Calculated properties

PBE gives MgO2Zn (P3m1) (-4.5% biaxial strain in the (0001) plane, other dimensions held) a strain energy of 50.65 meV atom⁻¹ and an avg. in-plane stress (+ = tension) of -15.89 GPa.
PBE+D3(BJ) gives MoReS2Te2 (P-6m2) an atomic volume of 20.8 Å³/atom.
PBE gives Al2CuRu (Cmmm) (remark: doubtful: it includes the strain energy of another functional's geometry) an enthalpy of formation of -0.23 eV per atom.
PBE gives a sheet of VSSe (on the lattice of MoSSe) a D(E) averaged from about 0.2 eV below to about 0.2 eV above E_F of 0.389 states/eV per atom, a spin polarisation in the vicinity of the Fermi level of -10.24 % and a largest atomic spin magnetic moment of 0.724 Bohr magnetons.
EAM (force field) predicts that AlTa3 (Pm-3n) has an atomic volume of 18.7 Å³/atom.
HSEsol gives MoSTe3W (P3m1) a calculated electronic band gap of 0.86 eV.
PET-OMat-S (machine-learned potential) gives antifluorite Mg2Sn (Fm-3m) (remark: without LO-TO splitting) a highest phonon wavenumber at q = 0 (without LO–TO splitting) of 205 cm-1. Experimentally, it has a highest zone-centre phonon of 221 cm⁻¹ (antifluorite, ceramic, 300 K, Raman spectroscopy).
PBE+D3(BJ) gives Al4SSe2Te (P3m1) a lowest Γ-point phonon frequency excluding acoustic modes (imaginary reported as negative) of 22.45 cm-1.
r2SCAN+rVV10 predicts that hexagonal BN (+1.5% uniaxial strain along [1-100]) has an electron effective mass m* of 0.54 m0.
PBE predicts that cubic PbZrO3 (Pm-3m) has an enthalpy of formation of -2.44 eV per atom.
PBE gives PtNi3Si4 (Pm) a D(E) averaged from about 0.2 eV below to about 0.2 eV above E_F of 0.308 states/eV per atom.
PBEsol predicts that N8Si5Zr (R-3m) has a hole effective mass m_h* harmonically averaged over directions of 0.615 m0.